Calculated properties

When tetragonal zinc aluminum sulfide (I-4, tetragonal) is calculated with r2SCAN, the crystallographic density Dx is 2.81 g cm⁻³, the energy relative to the most stable decomposition products is -23 meV per atom and the cohesive energy (E_coh) is 4.12 eV atom⁻¹. In experiments on ZnAl2S4 (wurtzite, P63mc), the density is 2.65 g/cm³.
When Y2Mg2RhIr4Zn3 (Pm) is calculated with r2SCAN, the K0 is 153 GPa.
We ran G₀W₀@r²SCAN (with r²SCAN's spin-orbit coupling added) on trigonal AgCdTeI (P3m1, trigonal) and found that its theoretical minimum direct band gap (G0W0+SOC) is 1.90 eV and its theoretical Eg,dir − Eg (G0W0+SOC) is 0.00 eV.
We ran r²SCAN+U+rVV10 on triclinic Fe2(SO4)2(OH)2·7H2O (P1, triclinic) and found that its K0 is 30 GPa.
When monoclinic Bi2NiSiS6 (P21/c, monoclinic) is calculated with r²SCAN+rVV10, the formation energy per atom is -0.43 eV atom⁻¹.
We ran r²SCAN+U on monoclinic MgV3Si2O8 (C2/c, monoclinic) and found that its net spin moment is 0.00 μB per atom.
We ran r2SCAN on monoclinic CrNiC (C2/m, monoclinic) and found that its crystallographic density Dx is 7.20 g cm⁻³, its energy relative to the most stable decomposition products is 168 meV per atom, its cohesive energy (E_coh) is 5.09 eV atom⁻¹ and its DOS at EF is 0.43 per eV per atom.
When triclinic CuAl2SbO6 (P1, triclinic) is calculated with r²SCAN+rVV10, the net spin moment is 0.00 μB per atom.
We ran r2SCAN on monoclinic Zn3ZrO5 (Pc, monoclinic) and found that its net spin moment is 0.00 μB per atom.
We ran r²SCAN+rVV10 on tetragonal RbInO2 (I-42d, tetragonal) and found that its volume is 18.8 Å³ per atom.
We ran r2SCAN on the (110) surface of Mn2RhIr (Cmmm) and found that its surface formation energy is 2.21 J m-2.
We ran r²SCANh on orthorhombic copper metagermanate (Pnma, orthorhombic) and found that its theoretical energy gap is 3.09 eV. In experiments on CuGeO3 (Pmma), the optical gap is 3.5 eV (roughly, at an unstated temperature, from the absorption edge).
When hexagonal Zr2Ge (P6222, hexagonal) is calculated with r2SCAN, the net spin moment is 0.00 μB per atom.
We ran r²SCAN+rVV10 on orthorhombic CoRhBi3 (010) (Cmmm, orthorhombic) and found that its surface formation energy is 0.32 J m-2.
We ran r2SCAN on CaSn(CO3)2 (P63/mmc) and found that its formation energy per atom is -1.77 eV atom⁻¹.
We ran r2SCAN on monoclinic SrRuO3(O2) (C2/m, monoclinic) and found that its net spin moment is 0.00 μB per atom.